DFT results

HSE06 run on orthorhombic LaTaO4, (010)-plane biaxial strain: -3.6%, cell clamped out of plane finished: calculated Eg = 4.98 eV
HSE06 run on In5GaP4As2 in P3m1, in the unit cell of In5GaP4Sb2 finished: calculated Eg = 0.34 eV
HISS run on Ga2NAs in P3m1, (0001)-plane biaxial strain: +1%, cell clamped out of plane finished: calculated Eg = 0.00 eV
HSE06 run on TiHfZn4 in F-43m, in the unit cell of TiNbZn4 finished: calculated Eg = 0.00 eV
HSE06 run on LiCdP in R-3m finished: calculated Eg = 1.58 eV [experimental value: LiCdP (half-Heusler, F-43m): band gap 1.3 eV]
GLLB-SC run on wurtzite AlN in P63mc finished: calculated Eg = 6.54 eV [experimental value: band gap 6.2 eV (wurtzite, 300 K, direct)]
evGW@r2SCAN run on Cd3Se2Te in Pmm2 finished: calculated Eg = 1.43 eV
LC-ωPBE run on Sr2AlNbO6 in Fm-3m, +3% biaxial strain in the (111) plane finished: calculated Eg = 9.81 eV
r2SCAN run on CrTiSi3C5 in P3m1 finished: calculated Eg = 0.33 eV
LDA run on Nb3Au in Pm-3n finished: calculated Eg = 0.00 eV [experimental value: band gap 0 eV (a metal, no gap)]
HSE06 run on Lu3TaO7 in C2221 finished: calculated Eg = 5.11 eV
r2SCAN+SOC run on SrAu2GaSn in I-4m2 finished: calculated Eg = 0.00 eV
HSE06 run on NaCdSb in P63/mmc finished: calculated Eg = 0.74 eV
PBEsol run on Mg2CdSe2Te in Cmc21, uniaxially strained by -2% along [100] finished: calculated Eg = 1.71 eV
HSEsol run on MgPtPdAl in F-43m finished: calculated Eg = 0.00 eV
DD-r2SCANH run on HgZnSTe in I212121, -0.75% uniaxial strain along [001] finished: calculated Eg = 1.28 eV